DFT results

tetragonal Fe5Co4Pd (#123), +1% (001) biaxial strain by EAM (force field) (remark: doubtful: it relaxed to a cell whose proportions differ from the given one's by over 8%) -> V/N 12 Å^3/atom
hexagonal NaFeZn3F9 (#188) by PBE+U -> V/N 15 Å^3/atom
rutile ZnF2 by PET-OMat-S (machine-learned potential) -> V/N 12 Å^3/atom; vs lab value: volume 11.55 Å³/atom (diffraction)
tetragonal NaBiS2 (#141) by r2SCAN -> V/N 23 Å^3/atom
rhombohedral SnAs2Se2Te2 (#160) by LDA -> V/N 25 Å^3/atom
tetragonal Ge2HfSnO6 (#123) by PBE -> V/N 14 Å^3/atom
orthorhombic Pt5CoAl6 (#65) by PBE -> V/N 14 Å^3/atom
Co3PtPd8Ni4 (R3m) by EAM (force field) -> V/N 13 Å^3/atom
cubic NiPt (#221) by SCAN -> V/N 13 Å^3/atom
orthorhombic perovskite CdSnO3, +0.75% uniaxial strain parallel to [010] by r2SCAN -> V/N 12 Å^3/atom
tetragonal GaAl2Sb3 (#119) by PET-OMAD-S (machine-learned potential) -> V/N 29 Å^3/atom
monoclinic TaWGe2Si2 (#12), +2% (010) biaxial strain by PET-MAD-S 1.6 (machine-learned potential) -> V/N 15 Å^3/atom
Heusler Co2MnSi by PET-OMat-S (machine-learned potential) -> V/N 11 Å^3/atom; vs lab value: volume 11.09 Å³/atom (diffraction)
rhombohedral CdCuO2 (#160), -0.5% uniaxial strain parallel to [0001] by PBE -> V/N 14 Å^3/atom
tetragonal NbW2 (#139) by revPBE -> V/N 17 Å^3/atom
tetragonal ordered Hf0.5Zr0.5O2 (#115), -1.5% (001) biaxial strain by MACE-MPA-0 (machine-learned potential) -> V/N 11 Å^3/atom
Pb2ZrSnO6 (R3m), -0.75% uniaxial strain along [0001] by CHGNet 0.3.0+D3(BJ) (machine-learned potential) -> V/N 14 Å^3/atom
trigonal Mg2SnO4 (#164) by PBEsol -> V/N 12 Å^3/atom
tetragonal CoAgAl (#107), -0.8% uniaxial strain parallel to [001] by PET-OMAD-S (machine-learned potential) -> V/N 13 Å^3/atom
monoclinic Ni3Al4 (#12), +1% uniaxial strain parallel to [010] by MEAM (force field) (remark: doubtful: it relaxed to a cell whose proportions differ from the given one's by over 8%) -> V/N 14 Å^3/atom
orthorhombic Ti2TaVSi4 (#47), -1.2% uniaxial strain parallel to [100] by PBEsol -> V/N 14 Å^3/atom
rhombohedral Hf2CSi (#166), 4 GPa by PBE -> V/N 15 Å^3/atom
monoclinic LiAgF4 (#14), +4.5% uniaxial strain parallel to [100] by r2SCAN -> V/N 13 Å^3/atom
NbTaSi2 (Immm) by PBE -> V/N 16 Å^3/atom
WSb2 (Fdd2) by MACE-MPA-0 (machine-learned potential) -> V/N 23 Å^3/atom
trigonal ScGe2SbTe5 (#156) by rev-vdW-DF2 -> V/N 29 Å^3/atom
orthorhombic Nb2CSi (#59), 4 GPa by PBE -> V/N 14 Å^3/atom
CrMoN2 (P-3m1), -2.25% biaxial strain in the (11-20) plane by PBE (remark: doubtful) -> V/N 9 Å^3/atom
monoclinic WSTe (#6) by PBE+D3(BJ) -> V/N 21 Å^3/atom
alpha-quartz SiO2, +3% uniaxial strain parallel to [1-100] by PBEsol -> V/N 13 Å^3/atom; vs lab value: unstrained SiO2 (P3221): volume 12.56 Å³/atom (298 K, diffraction)
orthorhombic BaMgTe2O7 (#40) by SevenNet-0+D3(BJ) (machine-learned potential) -> V/N 14 Å^3/atom; vs lab value: volume 14.04 Å³/atom (296 K, diffraction)
rhombohedral NiPSe3 (#146), +0.75% (0001) biaxial strain by rev-vdW-DF2 -> V/N 21 Å^3/atom